First-principles data

CaP2N4 (P21)
functional: G0W0@r2SCAN
theoretical excess of the least direct gap over the band gap by G0W0, before the exciton: 0.08 eV

AgMnO4 (I-42m)
functional: r2SCAN+rVV10
volume: 13.1 Å³/atom
measured: AgMnO4 (P21/c): volume = 13.95 Å³/atom (diffraction)

LaGaN2 (I-42d)
functional: r²SCAN
formation energy: -0.96 eV/atom

Na2CrMoO4 (R-3m)
functional: r2SCAN+U
magnetic moment: 0.00 μB/atom

Rb3Fe3Cl13 (P2)
functional: r2SCAN+rVV10
density: 2.62 g/cm³
energy above competing phases: 55 meV/atom
cohesive energy: 3.29 eV/atom

ScPtP (F-43m)
functional: HSE
theoretical band gap: 0.68 eV

DyBO3 (Ama2)
functional: HSE
remark: 4f levels left out
theoretical least direct gap: 7.04 eV

NbO2F (P3m1)
functional: r²SCAN
volume: 16.4 Å³/atom